We ran hybrid DFT (HSE06) on tetragonal magnesium cadmium zinc telluride Mg3Cd2ZnTe6 (P-4m2, no. 115) and found that its computed width of the largest electronic gap close to E_F is 2.347 eV and its computed energy of the lowest unoccupied state relative to the highest occupied state is 2.347 eV.
We ran DFT (r2SCAN) on Lu_Zr (site 2 of 2) in triclinic CaGeO5Zr (P-1, no. 2) (1 in 4) and found that its computed width of the largest electronic gap close to E_F is 4.258 eV and its computed energy of the lowest unoccupied state relative to the highest occupied state is 0.156 eV.
We ran DSH on Cs_Rb (10-fold site) in tetragonal CoO2Rb5Te (P4/mmm, no. 123) (1 in 20) (remark: doubtful) and found that its computed width of the largest electronic gap close to E_F is 1.542 eV.
When P_O (3-fold site) in OII-hafnium oxide (1 in 16) is calculated with hybrid DFT (HSE06), the computed width of the largest electronic gap close to E_F is 1.582 eV, the computed energy of the lowest unoccupied state relative to the highest occupied state is 1.582 eV, the total magnetic moment per cell is 1 Bohr magnetons and the largest local spin magnetic moment μ_spin is 0.447 Bohr magnetons. In the lab, undoped HfO2 (P21/c) shows a band gap of 5.9 eV.
We ran DSH on Ca2Ta2O7 (Fd-3m) and found that its computed width of the largest electronic gap close to E_F is 4.885 eV and its computed energy of the lowest unoccupied state relative to the highest occupied state is 4.885 eV.
We ran DFT (PBEsol) on a neutral Ga-on-In antisite (site 2 of 3) in ScIn6GaN8 (C2/m) (32-atom cell) and found that its computed width of the largest electronic gap close to E_F is 0.378 eV and its computed energy of the lowest unoccupied state relative to the highest occupied state is 0.378 eV.
We ran DFT (PBEsol) on Se_Cl in orthorhombic ordered InCl0.25I0.75 (Cmmm, no. 65) (1 in 4) and found that its computed width of the largest electronic gap close to E_F is 0.461 eV and its computed energy of the lowest unoccupied state relative to the highest occupied state is 0.000 eV.
When stannite CdCu2SnTe4 is calculated with hybrid DFT (HSE06) (remark: doubtful), the computed width of the largest electronic gap close to E_F is 0.691 eV.
When C40 chromium disilicide is calculated with N12-SX, the computed width of the largest electronic gap close to E_F is 1.446 eV and the computed energy of the lowest unoccupied state relative to the highest occupied state is 1.446 eV. In experiments on it, the band gap is 0.35 eV (C40, single crystal).
We ran HSE06+D3(BJ) on Va_Ti^{×} in trigonal titanium platinum sulfide TiPt3S8 (P-3m1, no. 164) (48-atom cell) and found that its computed width of the largest electronic gap close to E_F is 1.084 eV and its computed energy of the lowest unoccupied state relative to the highest occupied state is 0.000 eV.
When tetragonal ordered Mg0.5Cd0.25Hg0.25Se (I-42m, no. 121) is calculated with hybrid DFT (HSE06), the computed width of the largest electronic gap close to E_F is 1.942 eV and the computed energy of the lowest unoccupied state relative to the highest occupied state is 1.942 eV.
We ran r2SCAN+rVV10 on Cu2CdSiS4 (Pmn21) and found that its computed width of the largest electronic gap close to E_F is 1.415 eV and its computed energy of the lowest unoccupied state relative to the highest occupied state is 1.415 eV. When Cu2CdSiS4 (Pmn21) is measured, the optical gap is 2.52 eV (at an unstated temperature, by diffuse reflectance spectroscopy).
We ran r2SCAN50 on Ti_Mg in zinc-blende magnesium selenide (1 in 27) (remark: doubtful) and found that its computed width of the largest electronic gap close to E_F is 5.305 eV. As measured, undoped MgSe (zinc blende, F-43m) has a band gap of 4.05 eV (300 K).
We ran hybrid DFT (HSE06) on Se_O (site 8 of 8) in monoclinic ordered Mg0.25Zn0.75WO4 (P2, no. 3) (1 in 32) and found that its computed width of the largest electronic gap close to E_F is 2.676 eV and its computed energy of the lowest unoccupied state relative to the highest occupied state is 2.676 eV.
We ran DSH on P substituting for Se in Ba4SeTe3 (Cmmm) (1 in 4) (remark: doubtful) and found that its computed width of the largest electronic gap close to E_F is 1.657 eV and its computed energy of the lowest unoccupied state relative to the highest occupied state is 1.657 eV.
When Re substituting for Mg in wolframite-type MgWO4 (P2/c) (1 in 4) is calculated with mTASK, the computed width of the largest electronic gap close to E_F is 2.223 eV and the computed energy of the lowest unoccupied state relative to the highest occupied state is 0.032 eV. In the lab, undoped MgWO4 (wolframite, P2/c) shows a band gap of 4.06 eV (direct, optical absorption).